Calculated properties

r²SCAN run on NbHf₂TiO₈ [C222, #21] finished: lattice constant a = 5.588 Å, lattice constant b = 10.24 Å, lattice constant c = 5.582 Å, density = 6.504 g/cm³, mean distance to the nearest neighbour = 2.005 Å
r²SCAN run on Ag₅Si [Amm2, #38], +2% strain applied along the [100] axis finished: lattice constant a = 4.778 Å, lattice constant b = 2.852 Å, lattice constant c = 14.99 Å, density = 9.228 g/cm³, mean distance to the nearest neighbour = 2.841 Å, shortest distance from Si to its first shell of neighbours = 2.833 Å
r²SCAN run on Ta4Ru3Co [I4/mmm] finished: lattice constant a = 4.333 Å, lattice constant c = 13.22 Å, density = 14.54 g/cm³, mean distance to the nearest neighbour = 2.712 Å
r²SCAN run on Ge3Si2C [P3m1] finished: lattice constant a = 3.693 Å, lattice constant c = 18.48 Å, density = 4.351 g/cm³, mean distance to the nearest neighbour = 2.189 Å, shortest distance from Ge to its first shell of neighbours = 2.021 Å, longest distance from Ge to its first shell of neighbours = 2.458 Å
r²SCAN run on Bi₂InAlSc₈N₄ [Imm2, #44], (001) biaxial strain, ε = +3% finished: lattice constant a = 3.421 Å, lattice constant b = 29.70 Å, lattice constant c = 5.645 Å, density = 5.649 g/cm³, mean distance to the nearest neighbour = 2.452 Å, shortest distance from In to its first shell of neighbours = 3.170 Å
r²SCAN run on SnZnGePAs [P1, #1], (001) biaxial strain, ε = +2% finished: lattice constant a = 4.029 Å, lattice constant b = 4.906 Å, lattice constant c = 6.227 Å, density = 5.324 g/cm³, mean distance to the nearest neighbour = 2.465 Å, shortest distance from Sn to its first shell of neighbours = 2.587 Å
HSE06 run on brownmillerite In₂Sr₂O₅, -1% strain applied along the [010] axis finished: lattice constant a = 15.92 Å, lattice constant b = 6.012 Å, lattice constant c = 5.858 Å, density = 5.743 g/cm³, mean distance to the nearest neighbour = 2.159 Å, shortest distance from In to its first shell of neighbours = 2.022 Å [experiment: In2Sr2O5 (Ima2): a = 15.84, b = 6.049, c = 5.81 Å (diffraction, on the paper's own axes)]
r2SCAN+rVV10 run on SnCdO₂ [Pmn2₁, #31], +1.5% strain applied along the [010] axis finished: lattice constant a = 3.262 Å, lattice constant b = 11.46 Å, lattice constant c = 3.341 Å, density = 6.994 g/cm³, mean distance to the nearest neighbour = 2.246 Å, shortest distance from Sn to its first shell of neighbours = 2.163 Å
HSE06 run on AgCuSbO₃ [Pc, #7], 2.5 GPa finished: lattice constant a = 5.988 Å, lattice constant b = 5.939 Å, lattice constant c = 10.40 Å, density = 7.104 g/cm³, mean distance to the nearest neighbour = 1.987 Å, shortest distance from Sb to its first shell of neighbours = 1.923 Å
r²SCAN run on Ta2MoGe2Si4 [C2] finished: lattice constant a = 4.770 Å, lattice constant b = 8.361 Å, lattice constant c = 6.598 Å, density = 9.030 g/cm³, mean distance to the nearest neighbour = 2.565 Å, β of the conventional cell = 90.12 °
r²SCAN run on Ge₂SnTe₄ [C2/m, #12] finished: lattice constant a = 15.96 Å, lattice constant b = 4.107 Å, lattice constant c = 7.249 Å, density = 6.043 g/cm³, mean distance to the nearest neighbour = 2.907 Å, β of the conventional cell = 116.4 °
r²SCAN run on Cd₄PbS₅ [I4/mmm, #139] finished: lattice constant a = 3.963 Å, lattice constant c = 27.55 Å, density = 6.272 g/cm³, mean distance to the nearest neighbour = 2.696 Å
r2SCAN+D3(BJ) run on Zn₃Sn₂CaO₆ [P4mm, #99] finished: lattice constant a = 3.897 Å, lattice constant c = 12.33 Å, density = 5.052 g/cm³, mean distance to the nearest neighbour = 2.084 Å
r²SCAN run on NiZr₃O [Cmcm, #63] finished: lattice constant a = 3.335 Å, lattice constant b = 10.95 Å, lattice constant c = 8.788 Å, density = 7.212 g/cm³, mean distance to the nearest neighbour = 2.366 Å, shortest distance from Ni to its first shell of neighbours = 2.649 Å
GGA-PBEsol run on V₂CrCN₂ [Fmmm, #69] finished: lattice constant a = 4.065 Å, lattice constant b = 4.068 Å, lattice constant c = 12.35 Å, density = 6.309 g/cm³, mean distance to the nearest neighbour = 1.977 Å
HSE06 run on Tl₃AgNa₂S₆ [C2/m, #12], (001) biaxial strain, ε = +0.75% finished: lattice constant a = 6.863 Å, lattice constant b = 11.66 Å, lattice constant c = 6.937 Å, density = 6.053 g/cm³, mean distance to the nearest neighbour = 2.696 Å, shortest distance from Na to its first shell of neighbours = 2.841 Å
r²SCAN run on Ni₂Pt₆Ta [C2/m, #12] finished: lattice constant a = 8.648 Å, lattice constant b = 3.865 Å, lattice constant c = 8.215 Å, density = 18.71 g/cm³, mean distance to the nearest neighbour = 2.684 Å, β of the conventional cell = 108.3 °
HSE06 run on ZrBa₆O₈ [Fm3̄m, #225] finished: lattice constant a = 10.74 Å, density = 5.585 g/cm³, mean distance to the nearest neighbour = 2.438 Å, shortest distance from Zr to its first shell of neighbours = 2.155 Å, longest distance from Zr to its first shell of neighbours = 2.155 Å
GGA-PBEsol run on Ag4SnGeS6 [Cm], at 8 GPa finished: lattice constant a = 6.419 Å, lattice constant b = 11.64 Å, lattice constant c = 6.467 Å, density = 5.887 g/cm³, mean distance to the nearest neighbour = 2.315 Å, mean distance from the Sn site to its 4 nearest neighbours = 2.470 Å
HSE06 run on Ga3Al3Sb2PAs3 [Cm], -3% uniaxial strain along [100] finished: lattice constant a = 6.878 Å, lattice constant b = 12.42 Å, lattice constant c = 7.070 Å, density = 4.568 g/cm³, mean distance to the nearest neighbour = 2.436 Å, shortest distance from P to its first shell of neighbours = 2.350 Å
r²SCAN run on Nb₂GaC (niobium gallium carbide) [R3m, #160] finished: lattice constant a = 3.114 Å, lattice constant c = 20.58 Å, density = 7.712 g/cm³, mean distance to the nearest neighbour = 2.343 Å [experiment: Nb2GaC (P63/mmc): density 7.73 g/cm³ (theoretical density from lattice parameters)]
r²SCAN run on PbNb₅ [Cmmm, #65] finished: lattice constant a = 4.678 Å, lattice constant b = 13.84 Å, lattice constant c = 3.498 Å, density = 9.851 g/cm³, mean distance to the nearest neighbour = 2.845 Å
GGA-PBEsol run on Pt7Ni2 [P-31m], no spin finished: lattice constant a = 4.714 Å, lattice constant c = 6.605 Å, density = 19.37 g/cm³, mean distance to the nearest neighbour = 2.648 Å
r²SCAN run on Zr4Co4AlGa [C2/m] finished: lattice constant a = 8.541 Å, lattice constant b = 5.222 Å, lattice constant c = 7.995 Å, density = 7.352 g/cm³, mean distance to the nearest neighbour = 2.510 Å, β of the conventional cell = 117.9 °
r²SCAN run on TiSc₂N₃ [P3̄m1, #164] finished: lattice constant a = 3.111 Å, lattice constant c = 7.667 Å, density = 4.648 g/cm³, mean distance to the nearest neighbour = 2.186 Å
r²SCAN run on Al₄RhCoIr [Amm2, #38] finished: lattice constant a = 4.146 Å, lattice constant b = 5.696 Å, lattice constant c = 8.359 Å, density = 7.771 g/cm³, mean distance to the nearest neighbour = 2.510 Å, shortest distance from Al to its first shell of neighbours = 2.495 Å
r²SCAN run on Cu₂W₃Ta [Cmmm, #65], -3% strain applied along the [010] axis finished: lattice constant a = 3.314 Å, lattice constant b = 4.145 Å, lattice constant c = 12.89 Å, density = 16.12 g/cm³, mean distance to the nearest neighbour = 2.642 Å, shortest distance from Cu to its first shell of neighbours = 2.636 Å
r²SCAN run on BiCu₂YO₂Se₂ [Cmm2, #35] finished: lattice constant a = 5.515 Å, lattice constant b = 16.50 Å, lattice constant c = 8.871 Å, density = 7.588 g/cm³, mean distance to the nearest neighbour = 2.385 Å, shortest distance from Y to its first shell of neighbours = 2.261 Å
GGA-PBEsol run on SmB₅C [P4mm, #99], (001) biaxial strain, ε = -0.5% finished: lattice constant a = 4.107 Å, lattice constant c = 3.898 Å, density = 5.464 g/cm³, mean distance to the nearest neighbour = 1.786 Å, shortest distance from C to its first shell of neighbours = 1.539 Å, longest distance from C to its first shell of neighbours = 1.668 Å
HSE06 run on TiAg₂MgSe₄ [I4̄, #82] finished: lattice constant a = 6.037 Å, lattice constant c = 11.56 Å, density = 4.762 g/cm³, mean distance to the nearest neighbour = 2.488 Å
GGA-PBEsol run on PtRh₅Fe₂ [I4/mmm, #139] finished: lattice constant a = 5.323 Å, lattice constant c = 7.531 Å, density = 12.78 g/cm³, mean distance to the nearest neighbour = 2.662 Å
r2SCAN+D3(BJ) run on BaSbTe₂F [C2/m, #12] finished: lattice constant a = 6.342 Å, lattice constant b = 6.221 Å, lattice constant c = 15.75 Å, density = 5.703 g/cm³, mean distance to the nearest neighbour = 2.733 Å, β of the conventional cell = 91.90 °